{"formula": "Ta2PdS6", "sg": "#12", "xc": "rev-vdW-DF2", "volume [Å³ per atom]": 19.3, "experiment": "volume 19.25 Å³/atom (diffraction)"}
{"formula": "K3AuO", "sg": "Pm-3m", "xc": "PBEsol", "volume [Å³ per atom]": 27.8, "experiment": "volume 28.78 Å³/atom (diffraction)"}
{"formula": "zirconium germanate", "sg": "#65", "xc": "r2SCAN", "volume [Å³ per atom]": 11.1, "experiment": "ZrGeO4 (I41/a): volume 10.41 Å³/atom (diffraction)"}
{"formula": "K3NaS2O8", "sg": "#164", "xc": "PBEsol", "volume [Å³ per atom]": 14.5, "experiment": "volume 14.59 Å³/atom (diffraction)"}
{"formula": "Ni6CuAgAl8", "sg": "#65", "xc": "PBEsol", "volume [Å³ per atom]": 12.4}
{"formula": "Ge4SSe3", "sg": "#6", "xc": "rev-vdW-DF2", "volume [Å³ per atom]": 23.7}
{"formula": "MgSb2O6", "sg": "P42/mnm", "xc": "SevenNet-l3i5 (machine-learned potential)", "volume [Å³ per atom]": 11.6, "experiment": "volume 10.97 Å³/atom (diffraction)"}
{"formula": "Ag4IBr3", "sg": "#221", "xc": "vdW-DF2", "volume [Å³ per atom]": 29.2}
{"formula": "Hg2PbSn", "sg": "#65", "xc": "PBEsol", "volume [Å³ per atom]": 26.0}
{"formula": "calcium orthostannate", "sg": "#55", "xc": "r2SCAN+rVV10", "volume [Å³ per atom]": 12.9, "experiment": "volume 13.02 Å³/atom (diffraction)"}
{"formula": "Co2NiSi6", "sg": "#164", "xc": "SevenNet-l3i5 (machine-learned potential)", "volume [Å³ per atom]": 12.9}
{"formula": "ThAl3", "sg": "#194", "xc": "MACE-MPA-0 (machine-learned potential)", "volume [Å³ per atom]": 21.0}